## ZnSe (P63/mmc)
WC results
remark: doubtful
density of states within about 0.2 eV of the Fermi level: 0.101 states/eV per atom

## gamma-TiAl (P4/mmm), -1.6% uniaxial strain along [110]
GGA-PBEsol results
density of states within about 0.2 eV of the Fermi level: 0.912 states/eV per atom
mean Fermi velocity: 3.695 10⁵ m/s
Drude plasma energy (mean over directions): 5.006 eV
resistivity times mean free path, ρλ (mean over directions): 8.417 10⁻¹⁶ Ω m²
energy relative to the unstrained cell: 1.249 meV/atom
uniaxial stress, positive in tension: -1.535 GPa

## LuNi2Sn (Fm-3m), on the lattice of LuPd2Sn
GGA-PBEsol results
density of states within about 0.2 eV of the Fermi level: 0.722 states/eV per atom
mean Fermi velocity: 4.041 10⁵ m/s
largest spin moment on one atom: 0.000 μB

## B2 ZrRu
r²SCAN results
density of states within about 0.2 eV of the Fermi level: 0.267 states/eV per atom
mean Fermi velocity: 7.244 10⁵ m/s

## 3R-CaSi2 (R-3m), uniaxial strain ε = +1.2% along [11-20]
GGA-PBE results
density of states within about 0.2 eV of the Fermi level: 0.233 states/eV per atom
mean Fermi velocity: 4.073 10⁵ m/s
Drude plasma energy (mean over directions): 2.422 eV
resistivity times mean free path, ρλ (mean over directions): 40.53 10⁻¹⁶ Ω m²

## L12 Pt3Pb (Pm-3m)
DFT-LDA results
density of states within about 0.2 eV of the Fermi level: 0.288 states/eV per atom
mean Fermi velocity: 3.042 10⁵ m/s
shear modulus (Hill average): 54.22 GPa
Young's modulus (Hill average): 150.4 GPa
elastic constant C11: 275.3 GPa
elastic constant C12: 195.5 GPa

## ZrVN (P4/nmm)
GGA-PBEsol results
density of states within about 0.2 eV of the Fermi level: 0.435 states/eV per atom
shear modulus (Hill average): 140.4 GPa
Young's modulus (Hill average): 350.9 GPa
elastic constant C11: 398.3 GPa
elastic constant C12: 180.3 GPa
elastic constant C13: 124.7 GPa

## rutile IrO2
GGA-PBEsol results
density of states within about 0.2 eV of the Fermi level: 0.483 states/eV per atom
shear modulus (Hill average): 103.0 GPa
Young's modulus (Hill average): 277.2 GPa
elastic constant C11: 332.5 GPa
elastic constant C12: 281.5 GPa
elastic constant C13: 220.2 GPa

## CuAl4 (I4/m)
DFT-LDA results
density of states within about 0.2 eV of the Fermi level: 0.339 states/eV per atom

## WSiC2 (P-4m2)
vdW-DF-cx results
density of states within about 0.2 eV of the Fermi level: 0.484 states/eV per atom

## Ti2AlN MAX phase, under 10 GPa pressure
GGA-PBEsol results
density of states within about 0.2 eV of the Fermi level: 0.436 states/eV per atom

## WCSi (I4mm)
GGA-PBEsol results
density of states within about 0.2 eV of the Fermi level: 0.429 states/eV per atom
mean Fermi velocity: 5.229 10⁵ m/s
Drude plasma energy (mean over directions): 5.581 eV
Drude plasma energy (in the basal plane): 5.400 eV
Drude plasma energy (along c): 5.928 eV
resistivity times mean free path, ρλ (mean over directions): 9.710 10⁻¹⁶ Ω m²

## NaTl-type LiCd (Fd-3m)
GGA-PBE results
density of states within about 0.2 eV of the Fermi level: 0.333 states/eV per atom
mean Fermi velocity: 10.26 10⁵ m/s

## CsCl-type MgPd (Pm-3m)
r²SCAN results
density of states within about 0.2 eV of the Fermi level: 0.428 states/eV per atom
mean Fermi velocity: 8.359 10⁵ m/s
Drude plasma energy (mean over directions): 7.814 eV
resistivity times mean free path, ρλ (mean over directions): 8.080 10⁻¹⁶ Ω m²

## Ge2SiC (P-4m2)
r²SCAN+D3(BJ) results
density of states within about 0.2 eV of the Fermi level: 0.041 states/eV per atom

## RuAl (P4/mmm), using the RuIr cell parameters
GGA-PBEsol results
density of states within about 0.2 eV of the Fermi level: 1.117 states/eV per atom
Drude plasma energy (mean over directions): 7.647 eV
Drude plasma energy (in the basal plane): 7.887 eV
Drude plasma energy (along c): 7.142 eV
resistivity times mean free path, ρλ (mean over directions): 4.876 10⁻¹⁶ Ω m²
resistivity times mean free path, ρλ (in the basal plane): 4.548 10⁻¹⁶ Ω m²

## α-Sn
PBE+D3(BJ) results
remark: doubtful
density of states within about 0.2 eV of the Fermi level: 0.067 states/eV per atom

## fcc Ca, -4.5% isotropic strain within the (001) plane
GGA-PBEsol results
density of states within about 0.2 eV of the Fermi level: 1.251 states/eV per atom
mean Fermi velocity: 3.374 10⁵ m/s
Drude plasma energy (mean over directions): 3.738 eV
Drude plasma energy (in the basal plane): 3.777 eV
Drude plasma energy (along c): 3.659 eV
resistivity times mean free path, ρλ (mean over directions): 13.36 10⁻¹⁶ Ω m²

## bcc V, under 12 GPa pressure
revPBE results
density of states within about 0.2 eV of the Fermi level: 1.609 states/eV per atom
mean Fermi velocity: 4.344 10⁵ m/s
Drude plasma energy (mean over directions): 8.900 eV
resistivity times mean free path, ρλ (mean over directions): 3.202 10⁻¹⁶ Ω m²
experimental value: V (Im-3m) at ambient pressure: plasma energy = 5.16 eV (Drude fit by eye to infrared optical constants)

## WMoGe4 (P4/mmm)
RPBE results
density of states within about 0.2 eV of the Fermi level: 0.248 states/eV per atom

## YRu2Si2 (I4/mmm)
GGA-PBE results
density of states within about 0.2 eV of the Fermi level: 0.515 states/eV per atom

## TiTaCN (P4/mmm), using the HfTaCN cell parameters
GGA-PBEsol results
density of states within about 0.2 eV of the Fermi level: 0.403 states/eV per atom
mean Fermi velocity: 7.053 10⁵ m/s

## CsCl-type ScAg, +3% strain along [001], no Poisson relaxation
GGA-PBEsol results
density of states within about 0.2 eV of the Fermi level: 0.853 states/eV per atom
mean Fermi velocity: 4.358 10⁵ m/s
Drude plasma energy (mean over directions): 4.935 eV
Drude plasma energy (in the basal plane): 4.889 eV
Drude plasma energy (along c): 5.026 eV
resistivity times mean free path, ρλ (mean over directions): 10.40 10⁻¹⁶ Ω m²

## hexagonal MoP, +1.6% strain along [0001], no Poisson relaxation
r²SCAN results
density of states within about 0.2 eV of the Fermi level: 0.370 states/eV per atom
mean Fermi velocity: 6.423 10⁵ m/s
energy relative to the unstrained cell: 5.847 meV/atom
uniaxial stress, positive in tension: 7.943 GPa

## ScCu2Si2 (I4/mmm)
DFT-LDA results
density of states within about 0.2 eV of the Fermi level: 0.227 states/eV per atom

## blue gold (AuIn2)
GGA-PBEsol results
density of states within about 0.2 eV of the Fermi level: 0.349 states/eV per atom
mean Fermi velocity: 11.30 10⁵ m/s
Drude plasma energy (mean over directions): 7.397 eV
resistivity times mean free path, ρλ (mean over directions): 11.13 10⁻¹⁶ Ω m²

## HfZrTi2N4 (P4/mmm)
TPSS results
density of states within about 0.2 eV of the Fermi level: 0.409 states/eV per atom

## Ti2CuAl (P3m1)
GGA-PBE results
density of states within about 0.2 eV of the Fermi level: 0.577 states/eV per atom
mean Fermi velocity: 2.676 10⁵ m/s

## γ-ZrH, [001]–[100] shear strain: +0.75%
GGA-PBE results
density of states within about 0.2 eV of the Fermi level: 0.541 states/eV per atom
mean Fermi velocity: 3.114 10⁵ m/s
Drude plasma energy (mean over directions): 3.973 eV
resistivity times mean free path, ρλ (mean over directions): 12.97 10⁻¹⁶ Ω m²
energy relative to the unstrained cell: 0.108 meV/atom
shear stress: 0.359 GPa

## B1 LaSe
r²SCAN results
density of states within about 0.2 eV of the Fermi level: 0.608 states/eV per atom
mean Fermi velocity: 6.815 10⁵ m/s
Drude plasma energy (mean over directions): 5.472 eV
resistivity times mean free path, ρλ (mean over directions): 12.06 10⁻¹⁶ Ω m²

## NbWGe4 (P4/mmm), using the VWGe4 cell parameters
LDA (VWN) results
density of states within about 0.2 eV of the Fermi level: 0.283 states/eV per atom

## BaAu2 (P6/mmm), -1% isotropic strain within the (10-10) plane
optB88-vdW results
density of states within about 0.2 eV of the Fermi level: 0.319 states/eV per atom
mean Fermi velocity: 6.299 10⁵ m/s
energy relative to the unstrained cell: 1.045 meV/atom
mean in-plane stress, positive in tension: -0.555 GPa